The (100) surface of Cu3Al4 in C2/m (17.4 Å film) was studied in EAM (force field), where its surface energy equals 1.2 J/m².
Within DFT-PBEsol, the ordered W0.25Mo0.75(010) surface in Immm (6.7 Å slab) is found to have a mean distance to the nearest neighbour of 2.653 Å, a distance between the film's outermost nuclei of 4.298 Å and a shortest distance between two atoms of 2.646 Å.
A neutral antimony-on-gallium antisite defect (site 1 of 3) in Ga3In3As5Sb in P3m1 (48-atom supercell) was studied in r2SCAN+D4, where its calculated gap between filled and empty levels equals 0.000 eV.
Within PBE+D3(BJ), a nanosheet of MoSeTe in P3m1 (4-layer slab) (remark: doubtful) is found to have a work function of 4.0 eV.
Within DFT (LDA), the Bi2O2Se(101) surface in I4/mmm (3.7 Å slab) is found to have a calculated band gap of 1.6 eV.
ordered PtPdTe3.5S0.5 in P3m1 (well-separated dopants) was studied in PET-MAD-S 1.6 (machine-learned potential), where its interaction energy of the pair (negative for attraction) equals -0.110 eV.
Within DFT-PBEsol, a neutral As interstitial in CaMgZn4As4 in P-1 (30-atom cell) (remark: doubtful) is found to have a net spin moment of the cell of 0.377 μB and a largest spin moment on one atom of 0.057 μB.
Within DFT-PBEsol, sulfur at the chlorine position (site 1 of 3) in K6Cl5Br in C2/m (20% S doping) is found to have a lattice constant a of 23.52 Å, a lattice constant b of 4.358 Å, a mean distance from the doped site to its 6 nearest neighbours of 3.206 Å and a change in volume per atom of 1.101 %.
Within r2SCAN+D3(BJ)-ATM, the ferroelectric TaLiO3(11-20) surface in R3c (7.8 Å slab) is found to have an ionization potential of 7.3 eV.
Within DFT-PBEsol, the ScAuO2(10-10) surface in P63/mmc (5.6 Å slab) is found to have an electron affinity of 3.0 eV.
Ba substituting for K in RbKH2 in R-3m (1 in 7) was studied in r2SCAN+D3(BJ), where its calculated widest gap near the Fermi level equals 3.166 eV and its calculated gap between filled and empty levels equals 0.000 eV.
The (001) surface of LaLuO3 in Pnma (8.7 Å film) was studied in DFT-PBE, where its ionization potential equals 5.2 eV.
ordered In0.4Ga0.2Al0.4P in R3m was studied in PET-MAD-S 1.6 (machine-learned potential), where its volume equals 22 Å³ per atom.
In the lab, MoSe0.5S1.5 (alloy, P63/mmc) shows an optical gap of 1.79 eV (1 layer, photoluminescence). Within PBE+D3(BJ), a nanosheet of ordered MoSe0.5S1.5 in Cm (2-layer slab) is found to have a calculated band gap of 1.2 eV.
the ordered CuIn0.5Al0.5O2(10-10) surface in P-3m1 (8.1 Å slab) was studied in PBE+U+D3(BJ), where its ionization potential equals 5.1 eV.
Zr substituting for V in Na3VO4 in I-42m (1 in 4) was studied in PBE+U, where its net spin moment of the cell equals 1 μB and its largest spin moment on one atom equals 0.163 μB.
The (11-20) surface of CoAgAs2 in P-3m1 (7.6 Å film) was studied in DFT-PBE, where its surface energy equals 0.8 J/m².
Within DFT (LDA), the Mg3Pd(111) surface in Pm-3m (12.0 Å slab) (remark: doubtful: it includes the strain energy of another functional's geometry) is found to have a surface energy of 1.0 J/m².
The (001) surface of W2Mo in Fmmm (6.7 Å film) was studied in PW91, where its density of states within about 0.2 eV of the Fermi level equals 0.931 states/eV per atom.
the tetragonal SiS2(110) surface (13.4 Å slab) was studied in TPSS, where its electron affinity equals 4.2 eV.
ordered In0.25Al0.125Ga0.625 in Fmmm was studied in PET-OMat-S (machine-learned potential) (remark: doubtful: it relaxed to a cell whose proportions differ from the given one's by over 8%), where its volume equals 21 Å³ per atom.
As measured, Fe (bcc, Im-3m) has a mean surface energy of 2.1 J/m². The (111) surface of bcc Fe in Im-3m (9.0 Å film) was studied in WC (remark: doubtful: it includes the strain energy of another functional's geometry), where its surface energy equals 3.1 J/m².
Within r2SCAN+D3(BJ), ordered Hf0.75Zr0.25TeS0.25Se0.75 in Cm is found to have a formation energy of -1.3 eV per atom.
Within DFT-PBEsol, the (010) surface of Hg3S2Se in Cm (12.6 Å film) is found to have a surface energy of 0.2 J/m².
Within DFT-PBE, a neutral missing antimony atom (next to 3 Al and 1 Ga) in Al5GaAs4Sb2 in P1 (24 atoms per supercell, pure elements as reference) (remark: doubtful: it includes the strain energy of another functional's geometry) is found to have a formation energy of 2.6 eV.
MnV in Pm-3m was studied in DFT-PBEsol (remark: doubtful: it includes the strain energy of another functional's geometry), where its formation energy equals -0.3 eV per atom.
A sheet of AsSbI6 in R3 (2 layers) was studied in PBE+D3(BJ), where its mean distance to the nearest neighbour equals 2.892 Å, its height between the outermost atoms equals 10.21 Å and its mean spacing of the layers equals 6.759 Å.
the AlGa2Sb3(11-20) surface in P3m1 (6.6 Å slab) was studied in PW91, where its electron affinity equals 4.5 eV.
MoZrHf2C4 in C2/m was studied in PET-OMat-S (machine-learned potential), where its volume equals 12 Å³ per atom.
the corundum-type In2O3(0001) surface (4.9 Å slab) was studied in PBE+D3(BJ) (remark: doubtful: it includes the strain energy of another functional's geometry), where its surface energy equals 1.4 J/m².
Carbon at the nitrogen position (site 3 of 6) in ordered In0.5Ga0.5N in P3m1 (1 out of 18) was studied in PET-OMat-S (machine-learned potential), where its substitution energy equals 2.8 eV.
Within DFT-PBEsol, the SnNa3(100) surface in I4/mmm (7.2 Å slab) (remark: doubtful) is found to have a density of states within about 0.2 eV of the Fermi level of 0.431 states/eV per atom.